Computed values

Formula  Symmetry  System  Theory  Remark  Calculated E_gap [eV]  experimental value
gallium sesquisulfide  Cm  -  PBEsol  -  1.29  Ga2S3 (Cc): band gap 3.2 eV
AgInTe2  Pna21  -  HSE06  -  1.04  AgInTe2 (I-42d): band gap 0.96 eV
Hf2Ir3Ni3  Pmmm  (010) biaxial strain, ε = -0.75%  PBEsol  -  0.00  -
ferrous niobate  P42/mnm  -  HSE12  -  2.34  FeNb2O6 (columbite, Pbcn): optical gap 2.08 eV (Fe2+ to Nb5+ charge-transfer transition)
As4S3Se2  C2/c  -  r2SCAN+D3(BJ)  -  0.90  -
In3Mn2Ni  P4/mmm  +3% biaxial strain parallel to (110), zero out-of-plane strain  PBEsol+DMFT  -  0.00  -
MgCdCl2  R-3m  -  rVV10  -  0.18  -
C20H12N4S4  C2/c  at 2 GPa  GW (G0W0 from r2SCAN)  -  2.51  -
MgBeMn2Te4  R3m  -  HSE12s  not the ground state  2.00  -
MgTiCdGa  Pmmm  -1.5% biaxial strain in the (010) plane, other dimensions held  r2SCAN  -  0.00  -
Y5P4Sb  R-3m  -4.5% biaxial strain in the (10-10) plane  HSE06  -  0.00  -
AlCuY2  P4/mmm  -  HSE06  -  0.00  -